crystal & symmetry & system & functional & remark & result & lab value \\
\hline
rock-salt GeSe & - & under 4 GPa & r²SCAN & - & volume 21 Å3/atom & GeSe (Pnma) at ambient pressure: volume 22.91 Å³/atom (diffraction) \\
CoRu2 & P-62m & constrained to the Ru2Pt lattice & PBEsol & - & magnetic moment 0.3 μ_B/atom & - \\
InGaP2 & P3m1 & - & PET-MAD-S 1.6 (machine-learned potential) & without LO-TO splitting & top zone-centre optical mode 352 cm⁻¹ & InGaP2 (alloy, F-43m): highest zone-centre phonon 372 cm⁻¹ (infrared transmission) \\
As2CaGa2 & R-3m & - & LAK & - & computed band gap 0.2 eV & - \\